{"compound": "B2 AuTi", "space_group": "Pm-3m", "system": "2.5 GPa", "method": "LDA (VWN)", "DOS near EF (about ±0.2 eV) [states/eV per atom]": 1.798, "Fermi-surface average of vF [10⁵ m/s]": 2.562, "maximum spin magnetic moment on a single atom [Bohr magnetons]": 0.050, "observed": "AuTi (Pmma): ordered moment 0.15 μB (for Ti, at 2 K, by neutron diffraction, on a polycrystal)"}
{"compound": "AuPtO2", "space_group": "P2/m", "method": "mBEEF", "DOS near EF (about ±0.2 eV) [states/eV per atom]": 0.317}
{"compound": "CoMoWTi", "space_group": "Imm2", "system": "keeping the TiNbMoCo lattice", "method": "HSE", "DOS near EF (about ±0.2 eV) [states/eV per atom]": 0.559, "degree of spin polarisation around EF [%]": 24.02, "maximum spin magnetic moment on a single atom [Bohr magnetons]": 1.959}
{"compound": "PbZr4C2Se", "space_group": "P-6m2", "system": "keeping the Zr4SnC2Se lattice", "method": "r²SCAN+rVV10", "DOS near EF (about ±0.2 eV) [states/eV per atom]": 0.334}
{"compound": "Nb6MoRu", "space_group": "Pmmm", "method": "HSE", "DOS near EF (about ±0.2 eV) [states/eV per atom]": 0.549}
{"compound": "LuHgPb", "space_group": "P63/mmc", "method": "OFR2", "DOS near EF (about ±0.2 eV) [states/eV per atom]": 0.329}
{"compound": "SnGe", "space_group": "F-43m", "method": "AM05", "DOS near EF (about ±0.2 eV) [states/eV per atom]": 0.043, "ΔE relative to P21 [meV/atom]": -74.91}
{"compound": "bcc Fe", "space_group": "Im-3m", "system": "+3% isotropic strain within the (110) plane", "method": "LDA (VWN)", "DOS near EF (about ±0.2 eV) [states/eV per atom]": 0.983, "Fermi-surface average of vF [10⁵ m/s]": 4.025, "degree of spin polarisation around EF [%]": 41.49, "maximum spin magnetic moment on a single atom [Bohr magnetons]": 2.146, "observed": "unstrained Fe (Im-3m): ordered moment 2.2 μB (for Fe, polarized neutron diffraction)"}
{"compound": "Cu3Au-type Cu3Pd", "system": "uniaxial strain ∥ [001]: -1%", "method": "GGA-PBEsol", "DOS near EF (about ±0.2 eV) [states/eV per atom]": 0.382, "Fermi-surface average of vF [10⁵ m/s]": 6.914, "E(ε) − E(0) [meV/atom]": 0.410, "uniaxial normal stress (compression negative) [GPa]": -0.963}
{"compound": "Ga2Hf6C", "space_group": "P4/mmm", "method": "r²SCAN-L", "DOS near EF (about ±0.2 eV) [states/eV per atom]": 0.768}
{"compound": "Cr2Ti3C2N3", "space_group": "R3m", "method": "SCAN+rVV10", "DOS near EF (about ±0.2 eV) [states/eV per atom]": 0.318, "degree of spin polarisation around EF [%]": 18.76, "maximum spin magnetic moment on a single atom [Bohr magnetons]": 2.636}
{"compound": "PtPdRb2O4", "space_group": "Amm2", "method": "DFT-LDA", "DOS near EF (about ±0.2 eV) [states/eV per atom]": 0.772}
{"compound": "Mo4TaNi", "space_group": "Cmmm", "method": "r²SCAN", "DOS near EF (about ±0.2 eV) [states/eV per atom]": 1.054}
{"compound": "Nb2NiS4Se2", "space_group": "C2/m", "system": "shear strain of +2.4% between the [001] and [010] directions", "method": "HSE06+D3(BJ)", "DOS near EF (about ±0.2 eV) [states/eV per atom]": 0.140}
{"compound": "Rh5Ni", "space_group": "Cmmm", "system": "on the lattice of Rh5Pt", "method": "GGA-PBEsol", "DOS near EF (about ±0.2 eV) [states/eV per atom]": 1.766, "degree of spin polarisation around EF [%]": 6.03, "GH [GPa]": 121.6, "E_VRH [GPa]": 306.2, "maximum spin magnetic moment on a single atom [Bohr magnetons]": 0.306, "ν_VRH": 0.259}
{"compound": "NbZrO4", "space_group": "R-3m", "system": "uniaxial strain ∥ [0001]: +2%", "method": "r²SCAN", "DOS near EF (about ±0.2 eV) [states/eV per atom]": 1.054, "E(ε) − E(0) [meV/atom]": 1.439, "uniaxial normal stress (compression negative) [GPa]": 2.593}
{"compound": "AlMo2N", "space_group": "P6_3/mmc", "method": "WC", "DOS near EF (about ±0.2 eV) [states/eV per atom]": 0.761}
{"compound": "TiIn2KCl6", "space_group": "R3", "system": "uniaxial strain ∥ [1-100]: -3%", "method": "GGA-PBEsol", "DOS near EF (about ±0.2 eV) [states/eV per atom]": 0.696, "degree of spin polarisation around EF [%]": 100, "maximum spin magnetic moment on a single atom [Bohr magnetons]": 0.869}
{"compound": "PtVSe4", "space_group": "C2/m", "system": "keeping the MnPtSe4 lattice", "method": "rev-vdW-DF2", "DOS near EF (about ±0.2 eV) [states/eV per atom]": 0.455, "degree of spin polarisation around EF [%]": 64.96, "maximum spin magnetic moment on a single atom [Bohr magnetons]": 1.318}
{"compound": "Pd2Rh7Ni", "space_group": "C2", "system": "-0.8% isotropic strain within the (001) plane", "method": "r²SCAN", "DOS near EF (about ±0.2 eV) [states/eV per atom]": 1.330, "degree of spin polarisation around EF [%]": -4.30, "maximum spin magnetic moment on a single atom [Bohr magnetons]": 0.939}
{"compound": "CdAu2GeSe2Te2", "space_group": "Fmm2", "system": "keeping the Ag2CdGeSe2Te2 lattice", "method": "GGA-PBEsol", "DOS near EF (about ±0.2 eV) [states/eV per atom]": 0.165}
{"compound": "La4PTe3", "space_group": "Cmmm", "method": "MN15-L", "DOS near EF (about ±0.2 eV) [states/eV per atom]": 0.467}
{"compound": "Ga2Ti2Fe", "space_group": "P4/mbm", "method": "r²SCAN", "remark": "doubtful", "DOS near EF (about ±0.2 eV) [states/eV per atom]": 0.587, "degree of spin polarisation around EF [%]": 9.91, "maximum spin magnetic moment on a single atom [Bohr magnetons]": 2.686}
{"compound": "Co4WTi5", "space_group": "P4/mmm", "system": "2.5 GPa", "method": "DFT-LDA", "DOS near EF (about ±0.2 eV) [states/eV per atom]": 1.036}